DFT results

Crystal, Symmetry, System, measured, Functional, Remark, Result
SnGeO4, Cmmm, -, -, PBEsol, -, formation energy -1.74 eV per atom
Sn3Au3CuAg, P3m1, -, -, PET-OMat-S (machine-learned potential), without LO-TO splitting, highest zone-center phonon 204 cm⁻¹
CoRu3MoTi3, P4mm, +2% biaxial strain in the (100) plane, -, PBEsol, -, "density of states within about 0.2 eV of the Fermi level 0.608 states/eV per atom; spin polarisation near the Fermi level -9.43 %; largest spin moment on one atom 1.256 μB; energy relative to the unstrained cell 14.03 meV/atom; mean in-plane stress, positive in tension 7.992 GPa"
UIr, P21/c, +1.5% uniaxial strain along [010], unstrained UIr (P21/c): ordered moment 0.6 μB (for U), PBEsol, -, "density of states within about 0.4 eV of the Fermi level 2.456 states/eV per atom; spin polarisation near the Fermi level 42.66 %; largest spin moment on one atom 1.187 μB; energy relative to the unstrained cell 0.730 meV/atom; uniaxial stress, positive in tension 0.883 GPa"
TaZr3C2, C2/m, -, -, HSE06, doubtful: it includes the strain energy of another functional's geometry, energy relative to the P-3m1 order -14.26 meV/atom
Y3O4At, P4/mmm, on the lattice of La3O4At, -, HSE06, -, mean distance to the nearest neighbour 2.484 Å; mean distance from the Y site to its first shell of neighbours 2.354 Å
GaNiV, P63/mmc, -, -, PET-OMat-S (machine-learned potential), -, bulk modulus 165 GPa
WNb2TaTe8, P-6m2, -, -, r2SCAN-L, -, density of states within about 0.4 eV of the Fermi level 0.618 states/eV per atom
SnTiBa2O6, P4/mmm, +3.6% shear strain between [001] and [110], -, PBEsol+U, -, electron effective mass 0.40 electron masses
La4PTe2Se, P2/m, -, -, MACE-MPA-0 (machine-learned potential), without LO-TO splitting, highest zone-center phonon 231 cm⁻¹
HfOs4Zn2Ge, P4/mmm, -, -, WC, -, density of states within about 0.2 eV of the Fermi level 0.823 states/eV per atom
AmOBr, -, sheet, -, PBEsol+U, -, electron affinity 4.82 eV